Computed values

TaNb2C3 (P-3m1) by PET-MAD-S 1.6 (machine-learned potential) -> E_form -0.71 eV/atom
LaAg₃B₂ (P6/mmm) by r²SCAN -> E_form 0.43 eV/atom
GaCuS2 (P3m1) by LDA -> E_form -0.54 eV/atom
rock-salt nickel hydride by PBE -> E_form -0.03 eV/atom; vs measured: formation enthalpy = -4.4 kJ/mol, or -0.0228 eV/atom
HfWTiC (P6̄m2) by PET-OMAD-S (machine-learned potential) -> E_form -0.26 eV/atom
Be₂AlRh₃ (P3̄m1) by LDA -> E_form -0.79 eV/atom
half-Heusler niobium iron antimonide by PBEsol -> E_form -0.42 eV/atom
TaNbB₂ (P4/mmm) by optB88-vdW -> E_form -0.66 eV/atom
BeCdSSe (P3m1) by MACE-MPA-0 (machine-learned potential) -> E_form -0.58 eV/atom
Ti₃CN (R3m) by PW91 (remark: doubtful: it includes the strain energy of another functional's geometry) -> E_form -1.28 eV/atom
Hf₃SiN₄ (Pm3̄m) by PBE (remark: doubtful: it includes the strain energy of another functional's geometry) -> E_form -1.34 eV/atom
RbO₃Cl (R3m) by WC -> E_form -0.80 eV/atom; vs measured: formation enthalpy = -402.9 kJ/mol, or -0.8352 eV/atom (298.15 K, National Bureau of Standards evaluation of thermochemical measurements)
ScInN₂ (P4̄m2) by PET-MAD-S 1.6 (machine-learned potential) -> E_form -0.98 eV/atom
W₃Ta₂ (R3̄m) by r²SCAN -> E_form -0.12 eV/atom
iron pyrite (FeS₂) by TPSS (remark: doubtful: it includes the strain energy of another functional's geometry) -> E_form -0.49 eV/atom; vs measured: formation enthalpy = -177.8 kJ/mol (pyrite, 298 K)
titanium orthosilicate (F4̄3m) by r²SCAN -> E_form -3.13 eV/atom
AgAu (P3m1) by r²SCAN -> E_form -0.04 eV/atom; vs measured: Ag0.5Au0.5 (alloy, Fm-3m): formation enthalpy = -0.95 kcal/mol (solid solution)
WMoCSi (P3m1) by r²SCAN -> E_form -0.04 eV/atom
Ag₂AuGe (F4̄3m) by r²SCAN -> E_form 0.10 eV/atom
CaBe₂P₂ (P3̄m1) by PET-MAD-S 1.6 (machine-learned potential) -> E_form -0.87 eV/atom
TiWN (P3m1) by LDA -> E_form -1.07 eV/atom
RuAl2 (I4/mmm) by MACE-MPA-0 (machine-learned potential) -> E_form -0.69 eV/atom
Ga₂AlBN₄ (P4̄2m) by PBE (remark: doubtful: it includes the strain energy of another functional's geometry) -> E_form -0.82 eV/atom
Sc3PbS4 (Pm-3m) by PET-OMAD-S (machine-learned potential) -> E_form -1.44 eV/atom